DFT results

With HSE06 hybrid DFT, we obtain for Ni2O(SO4) [C2/m] a calculated minimum direct band gap of 3.99 eV. With HSE06 hybrid DFT, we obtain for Sc2InIrO8 [Cmmm] a calculated minimum direct band gap of 0.73 eV. Calculations on TaSbO5 [C2/c] with HSE06 hybrid DFT yield a calculated minimum direct band gap of 4.77 eV, a calculated band gap in the presence of spin-orbit coupling of 4.39 eV and a calculated SOC-corrected minimum direct gap of 4.76 eV. Calculations on C6H9Cl3O3 [P21] with HSE06 hybrid DFT yield a calculated minimum direct band gap of 6.28 eV and a calculated band gap in the presence of spin-orbit coupling of 6.23 eV. With HSE06 hybrid DFT, we obtain for CuCo4GaS8 [F-43m] a calculated minimum direct band gap of 2.33 eV and a calculated band gap in the presence of spin-orbit coupling of 1.57 eV. Calculations on yttrium iron borate [P3121] with HSE06 hybrid DFT yield a calculated minimum direct band gap of 3.77 eV. With r2SCAN meta-GGA, we obtain for Cu6PS5Br [R3c] a calculated minimum direct band gap of 1.09 eV. In the lab, Cu6PS5Br (F-43m) shows a band gap of 2.2 eV (powder, UV-vis-NIR diffuse reflectance). Calculations on C14H16N6O2 [Cc] with HSE06 hybrid DFT yield a calculated minimum direct band gap of 3.57 eV and a calculated band gap in the presence of spin-orbit coupling of 3.57 eV. Calculations on LaMg2MnN4 [Pmn21] with HSE06 hybrid DFT yield a calculated minimum direct band gap of 2.13 eV. With r2SCAN+U, we obtain for MnCrWO6 [P-1] a calculated minimum direct band gap of 1.04 eV and a calculated band gap in the presence of spin-orbit coupling of 1.00 eV. With HSE06 hybrid DFT, we obtain for HfH2Po [R3m] a calculated minimum direct band gap of 1.13 eV, a calculated band gap in the presence of spin-orbit coupling of 0.24 eV and a calculated SOC-corrected minimum direct gap of 0.58 eV. With HSE06 hybrid DFT, we obtain for monoclinic copper(II) fluoride a calculated minimum direct band gap of 4.88 eV. Calculations on GaRhSe3 [Pnma] with HSE06 hybrid DFT yield a calculated minimum direct band gap of 2.07 eV and a calculated band gap in the presence of spin-orbit coupling of 1.99 eV. Calculations on Cs4HCl2F [P2/m] with HSE06 hybrid DFT yield a calculated minimum direct band gap of 4.53 eV and a calculated band gap in the presence of spin-orbit coupling of 4.45 eV. With r2SCAN+rVV10, we obtain for Tl3Tb2YTe6 [C2/m] (remark: 4f levels left out) a calculated minimum direct band gap of 1.43 eV, a calculated band gap in the presence of spin-orbit coupling of 0.62 eV and a calculated SOC-corrected minimum direct gap of 1.19 eV. With HSE06 hybrid DFT, we obtain for C16H24N6O10 [P-1] a calculated minimum direct band gap of 2.16 eV and a calculated band gap in the presence of spin-orbit coupling of 2.14 eV.